Calculated properties

Calculations on Na$_{3}$TeF (Pm-3m, cubic) (-1.6% biaxial strain in the (001) plane) with r²SCAN+D3(BJ) yield a calculated E$_{g}$ (direct) of 3.474 eV.
With PET-OMat-S+D3(BJ) (machine-learned potential), we obtain for Cs$_{2}$AuCl (Cmcm, orthorhombic) (+2.4% biaxial strain in the (001) plane) a strain energy of 3.077 meV per atom and a mean in-plane stress (negative in compression) of 0.485 GPa.
Calculations on BeZnS$_{2}$ (P-4m2, tetragonal) (at 6 GPa) with DFT (PBEsol) yield a calculated E$_{g}$ (direct) of 2.952 eV.
Calculations on La$_{2}$AgAu (R3m, rhombohedral) with HSE06 hybrid DFT yield a calculated E$_{gap}$ of 0.00 eV.
With DFT (PBEsol), we obtain for IrRh (I41/amd) a density of states within about 0.2 eV of the Fermi energy of 1.023 states/eV per atom, a Fermi velocity averaged over the Fermi surface of 5.274 10⁵ m/s, a direction-averaged Drude plasma frequency of 8.736 eV, an unscreened plasma energy in the basal plane of 9.072 eV, a bare c-axis plasma frequency ω$_{p}$,c of 8.022 eV and a product of resistivity and electron mean free path, averaged over directions of 4.194 10⁻¹⁶ Ω m².
Calculations on AlB2-type CrB$_{2}$ (+0.75% shear strain between [1-100] and [11-20]) with r2SCAN meta-GGA (remark: without LO-TO splitting) yield a highest-frequency Γ mode without LO–TO splitting of 890 1/cm.
With r2SCAN meta-GGA, we obtain for Mg5STe4 (I-4m2) an E$_{f}$ of -1.15 eV atom⁻¹.
Calculations on A15 Nb with r2SCAN meta-GGA yield an average volume per atom of 18.5 Å³ per atom. As measured, Nb (Im-3m) has a volume of 18.56 Å³/atom (diffraction).